When La2TeI2 [R-3m] is calculated with r2SCAN+rVV10, the shear modulus G is 8.8 GPa, the Young's modulus (Y) is 23.2 GPa, the negative ratio of transverse to axial strain is 0.33, the D_calc is 5.68 g/cm³, the bulk modulus of elasticity is 22.1 GPa and the universal anisotropy is 1.5.

When HfCu12 [I4/mmm] is calculated with DFT-r2SCAN, the mean Bader basin volume V_Bader of Hf is 14.5 Å3 and the mean Bader basin volume V_Bader of Cu is 12.3 Å3.

When KTl2TbBr6 [R3] is calculated with r2SCAN+rVV10, the n(K 3p) per atom summed over filled states is 6.0, the barycentre of the filled part of the K 3p band referenced to the valence band edge Ev is -11.99 eV, the n(Tl 6s) per atom summed over filled states is 2.0, the barycentre of the filled part of the Tl 6s band referenced to the valence band edge Ev is -3.16 eV, the n(Tl 6p) per atom summed over filled states is 0.8 and the n(Tb 5d) per atom summed over filled states is 1.7.

We ran DFT-r2SCAN on BaAcPd2P2 [P-3m1] and found that its wavelength at the reflectance minimum is 450 nm and its R at the reflectance dip is 23 %.

When Ba6SbPo2I3 [C2/m] is calculated with r2SCAN+rVV10, the calculated VBM–CBM gap is 0.0 eV.

When Na2BaNpF8 [I-4m2] is calculated with r2SCAN+U, the n(Ba 5p) per atom summed over filled states is 5.9, the barycentre of the filled part of the Ba 5p band referenced to the valence band edge Ev is -9.92 eV, the n(Np 6d) per atom summed over filled states is 1.1, the barycentre of the filled part of the Np 6d band referenced to the valence band edge Ev is -4.13 eV, the n(Np 5f) per atom summed over filled states is 3.6 and the barycentre of the filled part of the Np 5f band referenced to the valence band edge Ev is -0.62 eV.

We ran r2SCAN+rVV10 on Cs2ReI2Br4 [I4/mmm] and found that its EFG Vzz (Cs) is 1.26 ×10²¹ V/m², its EFG asymmetry (Cs) is 0.00, its unsigned quadrupole coupling constant (QCC) of Cs is 0.104 MHz, its highest ν_NQR(Cs) is 0.022 MHz, its EFG Vzz (Re) is 3.33 ×10²¹ V/m² and its EFG asymmetry (Re) is 0.00.

We ran DFT-r2SCAN on PaPt5 [F-43m] and found that its mean Bader basin volume V_Bader of Pa is 17.9 Å3 and its mean Bader basin volume V_Bader of Pt is 17.2 Å3.

When Mg2Zr2C [R-3m] is calculated with DFT-r2SCAN, the mean net atomic charge of Mg from Bader analysis is -0.11 e, the mean net atomic charge of Zr from Bader analysis is 1.23 e and the mean net atomic charge of C from Bader analysis is -2.23 e.

We ran DFT-r2SCAN on Cs2KRuOF5 [I4mm] and found that its me* in the ab plane is 33 m0 and its electron effective mass along c is 12 m0.

When Zr3MnAl3Ge2 [P-62m] is calculated with DFT-r2SCAN, the calculated VBM–CBM gap is 0.0 eV.

When C8H6ClNO2 [P2_12_12_1] is calculated with r2SCAN+rVV10, the VB1–VB2 splitting is 0.00 eV.

We ran DFT-r2SCAN on NiRu3P4 [Pm] and found that its ε2 at 3 eV excluding the intraband (Drude) term is 15 and its ε2 at 5 eV excluding the intraband (Drude) term is 15.

We ran DFT-r2SCAN on RaPbF6 [R-3] and found that its calculated direct-gap volume deformation potential aV is 0.96 eV and its bulk modulus of elasticity is 38.4 GPa.

We ran DFT-r2SCAN on Rb2NpNb3O12 [R-3m] and found that its average volume per atom is 16 A^3/atom.

We ran DFT-r2SCAN on Ag4GeO4 [P-1] and found that its average volume per atom is 15 A^3/atom. As measured, it has a volume of 14.52 Å³/atom (diffraction).